Simulation summary

According to r2SCAN+U+rVV10, Rb₂MnPdCl₆ (space group No. 123) has a site magnetic moment (max.) of 4.34 Bohr magnetons, a net magnetization of 0.00 T and an energy change from FM to the most stable non-FM ordering of -60 meV per magnetic atom.

At the LAK level, Si (space group No. 178) shows a cell volume per atom of 22.0 Å³ per atom. As measured, Si (Fd-3m) has a volume of 20.02 Å³/atom (298 K, diffraction).

According to r2SCAN, LiC6I (space group P3) has a density ρ of 2.94 g cm⁻³, an energy above the convex hull of competing phases of 24 meV/atom, an atomization energy per atom of 6.39 eV/atom and a density of states at the Fermi level of 0.00 per eV per atom.

At the r2SCAN level, Rb₅(AsO₄)(ClO₄)₂ (space group No. 160) shows an ε∞ (r2SCAN) of 2.32.

According to HSE06, LuYBr₆ (space group No. 38) has a theoretical electronic band gap of 3.76 eV.

At the PBE level, Ta₄PtSi (space group No. 125) shows a theoretical electronic band gap of 0.00 eV.

According to r2SCAN, Cu₅Sn₂S₇ (space group No. 5) has a net spin moment of 0.00 μ_B/atom.

At the r2SCANh level, LaRhTe (space group No. 186) shows a formation energy of -1.40 eV/atom.

According to r2SCAN+rVV10, Rb₃Mo₇S₁₄F₃ (space group No. 2) has a compression modulus of 40 GPa.

At the HSE06 level, LiCr2O4 (space group Pmc21) shows a Heyd–Scuseria–Ernzerhof (HSE06) energy gap Eg of 0.81 eV.

According to HSEsol, LuCu₂ScS₄ (space group No. 6) has a theoretical electronic band gap of 1.95 eV.

At the r2SCAN+rVV10 level, Tl2MnO4 (space group P-3m1) shows a site magnetic moment (max.) of 1.38 Bohr magnetons, a net magnetization of 0.00 T and an energy change from FM to the most stable non-FM ordering of -2 meV per magnetic atom.